Simulation summary

| compound | space group | system | method | calculated bandgap [eV] | experiment |
|---|---|---|---|---|---|
| cubic perovskite CsHgF<sub>3</sub> | - | - | PBE | 0.67 | - |
| InAlP<sub>2</sub> | P-4m2 | -2% uniaxial strain along [001] | B3PW91 | 2.86 | In0.5Al0.5P (zincblende random alloy, F-43m): smallest direct gap 2.6 eV (film, low-temperature optical absorption) |
| ZrSSe | R3m | - | PBE | 0.00 | ZrSSe (alloy, P-3m1): band gap 1.32 eV (optical absorption) |
| Cu<sub>2</sub>NiAl | F-43m | on the lattice of Cu2NiSn | WC | 0.00 | - |
| titanium arsenide (TiAs) | P6<sub>3</sub>/mmc | -1.5% uniaxial strain along [1-100] | PBE | 0.00 | - |
| Cs<sub>2</sub>Ge<sub>2</sub>Cl<sub>3</sub>Br<sub>3</sub> | P-4m2 | at 1.5 GPa | HSE06 | 1.08 | - |
| Ba<sub>2</sub>ZrSnO<sub>6</sub> | P4/mmm | -2.4% biaxial strain in the (110) plane | HSE06@PBE | 5.56 | unstrained BaZr0.5Sn0.5O3 (alloy, Pm-3m): band gap 4.2 eV (UV-vis diffuse reflectance at room temperature) |
| Li<sub>2</sub>TaNbO<sub>6</sub> | R3 | +1% biaxial strain in the (0001) plane | PBEsol | 3.45 | - |
| rutile HfO2 | P42/mnm | started as rutile | r2SCAN | 4.53 | HfO2 (phase not stated): band gap 5.68 eV |
| magnesium chloride (MgCl<sub>2</sub>) | P4<sub>2</sub>/mnm | +2% biaxial strain in the (001) plane, other dimensions held | GW (G0W0 from LDA) | 6.96 | unstrained MgCl2 (R-3m): band gap 9.2 eV |
| Sr<sub>3</sub>HfTiO<sub>7</sub> | I4mm | - | r2SCAN | 2.29 | - |
| bismuth ferrite (BiFeO<sub>3</sub>) | P4mm | +1.6% biaxial strain in the (001) plane, other dimensions held | vdW-DF | 0.84 | - |
| InGaAl2Se6 | Cm | biaxially strained by +2.4% in the (001) plane, cell otherwise fixed | HSE06@PBE | 1.96 | - |
| ZnO | F-43m | - | PBEsol+D3(BJ) | 0.61 | band gap 3.27 eV (zinc blende) |
| Na<sub>3</sub>LiBr<sub>4</sub> | P-43m | - | HSE06@PBE | 5.42 | - |
| Sn<sub>2</sub>SiGe<sub>7</sub>C<sub>10</sub> | C2 | +0.75% shear strain between [100] and [001] | HSE06 | 2.17 | - |
| Tl2LiSbI6 | Fm-3m | - | HSE06 | 2.27 | - |
| wurtzite MgTe | P63mc | -0.5% biaxial strain in the (0001) plane | HSE06 | 3.15 | unstrained MgTe (β, wurtzite, P63mc): band gap 3.49 eV (direct) |
| CaSrO<sub>4</sub> | I422 | - | optB86b-vdW | 2.57 | - |
| TaBaSe<sub>2</sub> | P-6m2 | - | PBEsol | 0.00 | - |
| CsCu<sub>3</sub>S<sub>2</sub> | P-3m1 | -4.5% uniaxial strain along [1-100], other dimensions held | HSE06 | 2.38 | - |
| TaNbSb2 | Imm2 | -1.6% biaxial strain in the (100) plane | r2SCAN | 0.00 | - |
| rhombohedral indium oxide | - | +3% uniaxial strain along [0001], other dimensions held | PBE0@PBE | 3.20 | unstrained In2O3 (corundum type, R-3c): band gap 3.0 eV (approximate) |
| cubic strontium stannate | - | - | r2SCAN | 1.66 | SrSnO3 (perovskite, Pnma): optical gap 4.06 eV |